Calculated properties

Q: What does DFT (PBEsol) give for Ti2TaNi3Ge3 (Amm2)?
A: The ΔHf is -0.6 eV per atom.

Q: What does DFT (PBEsol) give for a neutral Si interstitial in Zr2GeSiO8 (I-4) (24-atom cell)?
A: The theoretical widest band gap in the vicinity of the Fermi level is 1.206 eV and the theoretical energy of the lowest unoccupied state relative to the highest occupied state is 1.206 eV.

Task: estimate the MACE-MPA-0 (machine-learned potential) result for the (001) facet of MgO (Fm-3m, No. 225) (film thickness 8.5 Å).
Answer: surface energy 0.7 J/m^2
As measured, it has a surface energy of 1.2 J/m² ((001) face, extrapolated to 0 K, cleavage or contact angle).

Task: estimate the DFT-LDA result for the (001) facet of LaSbTe (P4/nmm, No. 129) (film thickness 9.4 Å) (remark: doubtful).
Answer: work function 5.5 eV

Task: estimate the HSE06@PBE result for the (010) facet of GaAlSe3 (Cm, No. 8) (film thickness 5.7 Å).
Answer: theoretical direct gap Eg,dir 1.838 eV

Task: estimate the DFT (PBE) result for neutral Te_Se in Cd2Zn2SeTe3 (Pmm2, No. 25) (32-atom supercell, elemental reference states).
Answer: ΔEf 0.4 eV

Task: estimate the BLYP result for PbSi2C3 (P6_3mc, No. 186).
Answer: theoretical widest band gap in the vicinity of the Fermi level 0.611 eV and theoretical energy of the lowest unoccupied state relative to the highest occupied state 0.611 eV

Q: What does MACE-MPA-0 (machine-learned potential) give for CdHfO3 (R32, No. 155)?
A: The ΔHf is -2.6 eV per atom.

Task: estimate the PET-MAD-S 1.6 (machine-learned potential) result for the (010) facet of HfTaSi (Amm2, No. 38) (film thickness 7.1 Å).
Answer: surface energy 2.2 J/m^2

Task: estimate the DFT (PBEsol) result for Cd2HgTe3 (Pm, No. 6).
Answer: V/N 34 Å^3/atom

Task: estimate the DFT (r2SCAN) result for Pb_Ga (next to 3 P and 1 Sb) in In2Ga2PSb3 (R3m, No. 160) (25% Pb doping).
Answer: density of states within about 0.4 eV of the Fermi energy 0.160 states/eV per atom

Q: What does DFT (PBEsol) give for the (010) facet of RhPtO4 (Cmmm, No. 65) (film thickness 9.6 Å)?
A: The surface energy is 1.1 J/m^2.

Task: estimate the PBEsol+D3(BJ) result for the (10-10) facet of Mg6S3Te2Se (P31m, No. 157) (film thickness 6.4 Å) (remark: doubtful: it includes the strain energy of another functional's geometry).
Answer: surface energy 0.6 J/m^2

Task: estimate the DFT-LDA result for the (110) facet of gallite (CuGaS2) (film thickness 3.8 Å).
Answer: VBM depth below vacuum 5.9 eV

Task: estimate the PBE+D3(BJ) result for a sheet of MoTe2 (P21/m) (2 layers).
Answer: work function 4.4 eV
Measurements on MoTe2 (1T' (monoclinic), P21/m) find a work function of 4.5 eV (film, UPS).

Task: estimate the DFT (r2SCAN) result for the (001) facet of Na4ZnCdS4 (I222, No. 23) (film thickness 16.3 Å).
Answer: VBM depth below vacuum 5.1 eV